Task: estimate the PET-OMat-S+D3(BJ) (machine-learned potential) result for Pt3MgO6 (space group Cmmm).
Answer: V/N 11.3 Å3/atom

Q: What does HSE06 give for TiHfCN (space group P4mm)?
A: The V/N is 11.0 Å3/atom.

Measurements on unstrained Y2GeO5 (C2/c) find a volume of 14.09 Å³/atom (300 K, diffraction).
Q: What does r2SCAN give for yttrium oxyorthogermanate (Y2GeO5) (space group Cmc2_1) ((001)-plane biaxial strain: +1%)?
A: The V/N is 13.6 Å3/atom.

Q: What does HSE06 give for TaNbPt2 (space group C2/m)?
A: The V/N is 16.1 Å3/atom.

Task: estimate the r2SCAN result for Hf2CoN (space group Cmcm).
Answer: V/N 13.8 Å3/atom

Task: estimate the PBEsol result for TaNb2Au6Al3 (space group Cmmm).
Answer: V/N 16.4 Å3/atom

Task: estimate the r2SCAN+SOC result for Hf2TiZrN4 (space group P2/m).
Answer: V/N 11.3 Å3/atom

Task: estimate the LDA result for Ga4NP3 (space group P3m1).
Answer: V/N 17.8 Å3/atom

Q: What does PBEsol give for Au2CdSiTe4 (space group I-42m)?
A: The V/N is 30.2 Å3/atom.

Q: What does r2SCAN give for Mg2Cd3S5 (space group R-3m)?
A: The V/N is 19.3 Å3/atom.

Q: What does r2SCAN give for LaAgCdAs2 (space group P3m1)?
A: The V/N is 24.3 Å3/atom.

Q: What does SevenNet-0 (machine-learned potential) give for SrPdCu4 (space group F-43m)?
A: The V/N is 15.7 Å3/atom.

Task: estimate the MACE-MPA-0 (machine-learned potential) result for TaW2Si6 (space group C222).
Answer: V/N 13.7 Å3/atom

Task: estimate the LDA result for Hf3TiSe5Te3 (space group P3m1).
Answer: V/N 23.9 Å3/atom

Q: What does GFN1-xTB (tight binding) give for InGa5P6 (space group P-4m2)?
A: The V/N is 22.9 Å3/atom.

Q: What does r2SCAN give for AuAlS2 (space group P2/c) (+0.75% uniaxial strain along [001])?
A: The V/N is 18.9 Å3/atom.

Task: estimate the r2SCAN result for InGa3P2Sb2 (space group P-4m2).
Answer: V/N 25.8 Å3/atom

Task: estimate the PBEsol result for VNi3Se4 (space group P-43m).
Answer: V/N 18.9 Å3/atom

Q: What does PBEsol give for Ge5Si2C (space group Cmm2) (at 12 GPa)?
A: The V/N is 16.9 Å3/atom.

Experimentally, unstrained ZnS (P63mc) has a volume of 19.81 Å³/atom (diffraction).
Q: What does PBEsol give for wurtzite ZnS (space group P63mc) (-1.2% uniaxial strain along [11-20])?
A: The V/N is 19.1 Å3/atom.

Task: estimate the PET-OMat-S (machine-learned potential) result for full-Heusler TiFe2Ge.
Answer: V/N 12.1 Å3/atom

Task: estimate the MS-PBEl result for La4Au3Zn (space group P4/mmm) (at a pressure of 8 GPa).
Answer: V/N 23.8 Å3/atom

Q: What does PET-OMat-S (machine-learned potential) give for CdHg3Te4 (space group P-43m)?
A: The V/N is 36.9 Å3/atom.

Experiment gives unstrained ZnSe (F-43m) a volume of 22.55 Å³/atom (diffraction).
Q: What does r2SCAN give for zinc-blende ZnSe (under uniaxial strain of -3% in the [111] direction)?
A: The V/N is 22.4 Å3/atom.